According to SevenNet-l3i5 (machine-learned potential), MgYAl4 in Immm has a lowest optical-branch frequency at the BZ center (negative for an imaginary mode) of 28.89 cm⁻¹.

According to GGA-PBEsol, SrTe in P63/mmc (+1.2% strain applied along the [11-20] axis) has a strain-induced change in total energy of 0.654 meV per atom and a uniaxial normal stress (compression negative) of 0.489 GPa.

According to PET-MAD-S 1.6+D3(BJ) (machine-learned potential), Li3N in Pm-3m (+3% strain applied along the [001] axis) has a strain-induced change in total energy of 4.450 meV per atom and a uniaxial normal stress (compression negative) of 3.222 GPa.

According to BLYP, Cr3Si in Pm-3n has an atomic volume of 12 Å^3/atom. When it is measured, the volume is 11.81 Å³/atom (diffraction).

At the r²SCAN level, La3TaO7 in C2221 (remark: without LO-TO splitting) shows an ω_max(Γ) of 815 cm⁻¹.

At the r2SCAN+rVV10 level, Ti2N2Se in P-3m1 shows an average DOS within approximately ±0.2 eV of the Fermi level of 0.127 states/eV per atom.

According to MS-PBEl, IrGe2 in P6/mmm has an E_f of 0.5 eV/atom.

At the r²SCAN level, Cd2PbS2Te in P3m1 (using the Cd2HgS2Te cell parameters) shows an average nearest-neighbour interatomic distance of 2.564 Å and a mean distance between the lead site and the 4 closest atoms of 2.811 Å.

At the LDA level, MgPdAgIn in F-43m shows an E_f of -0.5 eV/atom.

At the MACE-MPA-0 (machine-learned potential) level, H2AlCoO4 in Cm (remark: doubtful: it includes the strain energy of another functional's geometry) shows a mixing energy relative to HCoO2 and HAlO2 in the Cmc21 structure of 6.370 meV per atom.

At the GGA-PBEsol level, Zn7Se5Te2 in R3m (remark: doubtful) shows a lattice thermal conductivity in the c direction at 300 K of 9.030 W m⁻¹ K⁻¹.

According to r2SCAN+D3(BJ)-ATM, MgHfZn4 in P6/mmm has an E_f of -0.2 eV/atom.

According to LDA, TeAsCl in P63mc (+2.4% strain applied along the [1-100] axis) has a calculated bandgap energy of 1.0 eV.

According to r²SCAN, ilmenite ZnSnO3 has an atomic volume of 11 Å^3/atom.

At the TASK level, Al2AsSb in R3m shows a hole conductivity effective mass (directional harmonic mean) of 0.288 m_e.

At the HLE16 level, PbSn2ZnSe2S2 in Cm shows a calculated bandgap energy of 1.9 eV.

At the HSE level, Ti2ZrNi in P4/mmm shows a stiffness matrix element C13 of 93.89 GPa, a stiffness matrix element C33 of 174.5 GPa, a stiffness matrix element C44 of 59.71 GPa, a Poisson's ratio from the Hill-averaged bulk and shear moduli of 0.304, a longitudinal sound velocity vl (polycrystalline) of 5.777 km/s and an isotropic aggregate VS of 3.068 km/s.

At the r²SCAN level, Li2CdSnS4 in I-42m (+3% (001) biaxial strain) shows a strain-induced change in total energy of 6.629 meV per atom and an average in-plane stress (tensile positive) of 1.511 GPa.

According to HSE, Ga3Al2As5 in I-4m2 (using the Ga3Al2P5 cell parameters) has a calculated bandgap energy of 1.9 eV. When Al0.40Ga0.60As (alloy, F-43m) is measured, the band gap is 1.92 eV (film, 296 K, band-edge photoluminescence peak energy, composition by AES).

According to N12, Ir2SbAsSe2 in P21 has an average electron effective mass of 0.40 m_e.

At the SOGGA level, zinc-blende ZnSe (+3% strain applied along the [001] axis) (remark: doubtful) shows a one-third of the trace of the high-frequency dielectric tensor of 7.471 and a zero-frequency electronic refractive index (directional average) of 2.733. Experimentally, unstrained ZnSe (F-43m) has an electronic permittivity of 5.9 and a refractive index of 2.4 (mean value).

At the r²SCAN level, anatase TiO2 in I41/amd (+1.5% strain applied along the [110] axis) shows a strain-induced change in total energy of 1.338 meV per atom and a uniaxial normal stress (compression negative) of 2.725 GPa.

According to SevenNet-l3i5 (machine-learned potential), Ta4GeSi7 in Pmm2 (remark: without LO-TO splitting) has an ω_max(Γ) of 435 cm⁻¹.

According to r²SCAN, CaTiCu2 in P4/mmm has an E_f of 0.0 eV/atom.